Formula; Symmetry; Case; Method; Remark; Result; experiment
HfPt2Au; I4/mmm; -; DFT (LDA); -; volume 16.0 Å³ per atom; -
La4As; Pm-3m; -; DFT-PBEsol; -; formation energy -0.31 eV per atom; -
NbAg2; P6/mmm; at 12 GPa; PET-OMAD-S (machine-learned potential); -; lowest optical phonon at the zone centre (negative if imaginary) 54.04 cm⁻¹; -
ordered BaS0.25Se0.75; R-3m; -; DFT-r2SCAN; -; hole mass (harmonic mean over directions) 0.568 m_e; -
L21 MnPd2In; -; -0.75% biaxial strain parallel to (001); MACE-MPA-0 (machine-learned potential); -; lowest optical phonon at the zone centre (negative if imaginary) 109.5 cm⁻¹; -
Zr3MnO; Pm-3m; -3% [110] uniaxial strain, lateral dimensions fixed; DFT-PBEsol; -; lowest optical phonon at the zone centre (negative if imaginary) 132.0 cm⁻¹; -
Ca3Al2GaSi2NbO14; C2; -; DFT-PBEsol; -; formation energy -2.94 eV per atom; -
BaCdAsH; P4/nmm; in the BaMgAsH lattice; DFT-PBEsol; without LO-TO splitting; highest zone-center phonon 782 cm⁻¹; -
ScZnAlO4; R3m; -; mTASK; doubtful; hole mass (harmonic mean over directions) 1.869 m_e; -
TiCu2Al3; Pm; -; PET-MAD-S 1.6 (machine-learned potential); -; volume 14.2 Å³ per atom; -
CsRbHOCl; P1; -; DFT-HSE06; -; formation energy -1.60 eV per atom; -
NaAg3SiSe4; P-43m; on the lattice of NaAg3TiSe4; evGW0@r²SCAN; -; computed band gap 1.59 eV; -
θ-MnN; I4/mmm; +2.4% biaxial strain in the (001) plane; rev-vdW-DF2+SOC; -; "density of states within about 0.4 eV of the Fermi level 0.456 states/eV per atom; largest spin moment on one atom 3.197 μB; largest orbital moment on one atom, in size 0.004 μB"; unstrained MnN (θ, tetragonally distorted rocksalt, I4/mmm): ordered moment = 3.3 μB (for Mn, 298 K, neutron powder diffraction)
Zr2Al; I4/mcm; +4.5% uniaxial strain parallel to [100]; DFT-r2SCAN; -; "density of states within about 0.2 eV of the Fermi level 1.116 states/eV per atom; energy relative to the unstrained cell 11.69 meV/atom; uniaxial stress, positive in tension 4.138 GPa"; -
SrAuSb; P-6m2; +0.8% uniaxial strain parallel to [11-20]; DFT-PBEsol; -; lowest optical phonon at the zone centre (negative if imaginary) 28.48 cm⁻¹; -
SrPdAs; Cmcm; -; DFT-r2SCAN; -; "lattice constant a 4.290 Å; lattice constant b 7.400 Å; lattice constant c 8.968 Å; density 6.275 g/cm³; mean distance to the nearest neighbour 2.758 Å; mean distance from As to its 3 nearest neighbours 2.472 Å"; -
ordered Sc0.6Al0.4N; C2/m; -; DFT-PBEsol; -; mean distance from the Al site to its 6 nearest neighbours 2.110 Å; -
Ta3Nb2Ag; P4/mmm; -; DFT-PBEsol; -; "density of states within about 0.2 eV of the Fermi level 0.927 states/eV per atom; shear modulus (Hill average) 55.31 GPa; Young's modulus (Hill average) 150.9 GPa; elastic constant C11 259.1 GPa; elastic constant C12 168.6 GPa; elastic constant C13 142.3 GPa"; -
Bi2O2Se (bismuth oxyselenide); I4/mmm; -; DFT-PBEsol; without LO-TO splitting; highest zone-center phonon 431 cm⁻¹; -
GeSe2 (germanium(IV) selenide); P63mc; -4.5% biaxial strain parallel to (0001); r²SCAN+rVV10; doubtful; lowest optical phonon at the zone centre (negative if imaginary) 20.66 cm⁻¹; -
Nb2Ru2CN; Imm2; -; DFT-HSE06; -; density of states within about 0.2 eV of the Fermi level 0.630 states/eV per atom; -
ordered PdAl0.5Ga0.5; P4/mmm; -; DFT-PBEsol; doubtful; energy of mixing from PdAl and PdGa in the Pm-3m structure 6.109 meV/atom; -
Ba3OS2; P-3m1; -; LAK; -; hole mass (harmonic mean over directions) 0.756 m_e; -
ZnAlCl4; P-1; -; optB88-vdW; -; computed band gap 3.40 eV; -
Mg2ScPt3; P4/mmm; -; DFT-PBEsol; without LO-TO splitting; highest zone-center phonon 350 cm⁻¹; -
LaPtGe2Sn; I4mm; -; rev-vdW-DF2; -; volume 23.0 Å³ per atom; -
ScNbV2P2; I4mm; -; r²SCAN+SOC; -; density of states within about 0.2 eV of the Fermi level 0.557 states/eV per atom; -
Zn3HfTi2N6; C2/m; -; DFT-HSE06; -; computed smallest direct gap 2.187 eV; -
CsIrSe2; P63/mmc; on the lattice of CsIrS2; SOGGA11; -; lowest optical phonon at the zone centre (negative if imaginary) 39.86 cm⁻¹; -
Pt3S2; R32; -; DFT-r2SCAN; -; lowest optical phonon at the zone centre (negative if imaginary) 97.55 cm⁻¹; -
RbScO2; P63/mmc; -; DD-RSH-CAM; -; computed band gap 6.57 eV; -
α-stannous sulfide; -; -2% biaxial strain parallel to (100); DFT-PBEsol; doubtful: it relaxed to a cell whose proportions differ from the given one's by over 8%; volume 22.9 Å³ per atom; unstrained SnS (Pnma): volume = 24.54 Å³/atom (diffraction)